First-principles data

In the lab, Mg2Sr (P63/mmc) shows a volume of 31.40 Å³/atom (diffraction). According to GGA-PBEsol, C14 Mg2Sr in P63/mmc has a volume of 30 Å³ per atom.

At the HSE level, the Sc2MgGeO6(010) surface in P21/c (10.6 Å slab) shows an electron affinity of 2.8 eV.